Calculated properties

With RPBE+D3, we obtain for cubic KBH4 (space group F-43m) a calculated VBM–CBM gap of 6.5 eV.
Calculations on monoclinic W<sub>3</sub>MoS<sub>4</sub>TeSe<sub>3</sub> (space group Pm) with GW (G0W0@PBE) yield a calculated VBM–CBM gap of 1.1 eV.
With vdW-DF-cx, we obtain for a sheet of α-SnS (space group Pnma) (number of layers: 3) a calculated VBM–CBM gap of 1.0 eV. In experiments on SnS (orthorhombic monolayer, Pnma), the optical gap is 1.4 eV (monolayer, UV-visible absorption).
With DFT (PBEsol), we obtain for a (100)-oriented surface of orthorhombic TiNiSi<sub>2</sub> (space group Pmn2<sub>1</sub>) (9.5 Å thick film) a calculated VBM–CBM gap of 0.0 eV.
Calculations on rhombohedral ScAlN<sub>2</sub> (space group R3m) with HSEsol yield a calculated VBM–CBM gap of 4.2 eV.
With DFT-LDA, we obtain for a sheet of orthorhombic GeSe (number of layers: 3) a calculated VBM–CBM gap of 0.9 eV. Experimentally, GeSe (Pnma) has a band gap of 1.26 eV (nanostructure, 4 layers, diffuse reflectance).
Calculations on a (10-10)-oriented surface of α-Li<sub>3</sub>N (18.8 Å thick film) with HSE06@PBE (remark: doubtful: the cell may not be fully relaxed) yield a calculated VBM–CBM gap of 1.9 eV. In the lab, bulk Li3N (hexagonal alpha-Li3N, P6/mmm) shows a band gap of 2.18 eV (single crystal, optical measurement).
Calculations on monoclinic Cd<sub>3</sub>Hg<sub>2</sub>STe<sub>4</sub> (space group Cm) with B3LYP yield a calculated VBM–CBM gap of 1.0 eV.
Calculations on NbMoTaVS8 (space group Pmmm) with DFT (PBE) yield a calculated VBM–CBM gap of 0.0 eV.
Calculations on monoclinic SnGeSb<sub>4</sub>Te<sub>2</sub>S<sub>6</sub> (space group Cm) with DFT-LDA yield a calculated VBM–CBM gap of 0.0 eV.
Calculations on Bi3AlO6 (space group R3) with PBE0@PBE yield a calculated VBM–CBM gap of 4.0 eV.
Calculations on TaVO5 (space group P2/m) with hybrid DFT (HSE06) yield a calculated VBM–CBM gap of 2.1 eV.
Calculations on monoclinic AgAu<sub>3</sub>Hg<sub>4</sub>Te<sub>4</sub>I<sub>4</sub> (space group Pm) with r²SCAN0 yield a calculated VBM–CBM gap of 2.0 eV.
With DFT (r2SCAN), we obtain for the (010) surface of Sb4SeTe5 (space group Cm) (8.5 Å film) a calculated VBM–CBM gap of 0.9 eV.
With DFT (r2SCAN), we obtain for the (111) surface of Te (space group Pm-3m) (3.6 Å film) a calculated VBM–CBM gap of 0.0 eV. When bulk Te (helical chains) is measured, the band gap is 0.33 eV.
With PBE0@PBE, we obtain for a sheet of rhombohedral InGaS<sub>2</sub> (space group R3m) (number of layers: 2) a calculated VBM–CBM gap of 2.9 eV.
With DFT (PBEsol), we obtain for a (11-20)-oriented surface of trigonal AlB<sub>2</sub>P<sub>3</sub> (space group P3m1) (6.8 Å thick film) a calculated VBM–CBM gap of 0.6 eV.
With DFT (PBEsol), we obtain for a (0001) film of HfSn<sub>2</sub> (~13 Å thick, outermost Sn replaced by Ga) a calculated VBM–CBM gap of 0.0 eV.
With DFT (PBE), we obtain for rhombohedral MgCdAl<sub>3</sub>InS<sub>8</sub> (space group R3m) a calculated VBM–CBM gap of 1.9 eV.
With HSE06@PBE, we obtain for tetragonal Ga<sub>2</sub>Te<sub>5</sub> (space group I4/m) a calculated VBM–CBM gap of 1.2 eV. When Ga2Te5 (I4/m) is measured, the smallest direct gap is 1.36 eV (film, optical absorption corrected for scattering).
With DFT (PBE), we obtain for a (11-20)-oriented surface of trigonal SrZn<sub>2</sub>Sb<sub>2</sub> (space group P-3m1) (9.1 Å thick film) a calculated VBM–CBM gap of 0.7 eV. Experimentally, bulk SrZn2Sb2 (P-3m1) has a band gap of 0.27 eV (polycrystal, thermal gap from the Seebeck maximum).
With PBE0@PBE, we obtain for beta-Ga2O3 (space group C2/m) a calculated VBM–CBM gap of 4.4 eV. Measurements on it find a band gap of 4.56 eV (monoclinic beta, ceramic, UV-vis absorption).
With PBE+D3(BJ), we obtain for a sheet of trigonal MoSTe (space group P-3m1) (number of layers: 3) (remark: doubtful: the gap is so narrow that the bands may be crossed or inverted) a calculated VBM–CBM gap of 0.1 eV.
With PBE+rVV10L, we obtain for a sheet of 1T-HfS2 (space group P-3m1) (1 layer) a calculated VBM–CBM gap of 1.3 eV. When bulk HfS2 (P-3m1) is measured, the band gap is 1.7 eV.
Calculations on a (110)-oriented surface of tetragonal Ti<sub>2</sub>PdZn (space group P4mm) (6.8 Å thick film) with DFT (PBE) yield a calculated VBM–CBM gap of 0.0 eV.
With DFT (PBE), we obtain for monoclinic Pt<sub>3</sub>ZnNi<sub>2</sub> (space group C2/m) a calculated VBM–CBM gap of 0.0 eV.
Calculations on monoclinic AlGa<sub>3</sub>P<sub>2</sub>As<sub>2</sub> (space group Pm) with vdW-DF yield a calculated VBM–CBM gap of 0.7 eV.
Calculations on a (101)-oriented surface of tetragonal Ta<sub>2</sub>Co (space group I4/mcm) (7.7 Å thick film) with DFT (PBE) yield a calculated VBM–CBM gap of 0.0 eV. As measured, bulk Ta2Co (C16, I4/mcm) has a band gap of 0 eV (a metal, no gap).
Calculations on a (001)-oriented surface of monoclinic NiWO<sub>4</sub> (7.3 Å thick film) with HSEsol (remark: not the ground state) yield a calculated VBM–CBM gap of 3.1 eV. In experiments on bulk NiWO4 (wolframite, P2/c), the band gap is 2.97 eV.
Calculations on a (11-20)-oriented surface of hexagonal TaW<sub>2</sub>C<sub>3</sub> (space group P-6m2) (7.3 Å thick film) with DFT (r2SCAN) yield a calculated VBM–CBM gap of 0.0 eV.
Calculations on a sheet of CdCl2-type CoCl2 (space group R-3m) (2 layers) with hybrid DFT (HSE06) yield a calculated VBM–CBM gap of 4.2 eV. Experimentally, CoCl2 (R-3m) has a band gap of 3.9 eV (film, 1 layer, scanning tunnelling spectroscopy at low temperature).
With LAK, we obtain for orthorhombic Ti<sub>2</sub>SiGe (space group Pmmm) a calculated VBM–CBM gap of 0.0 eV.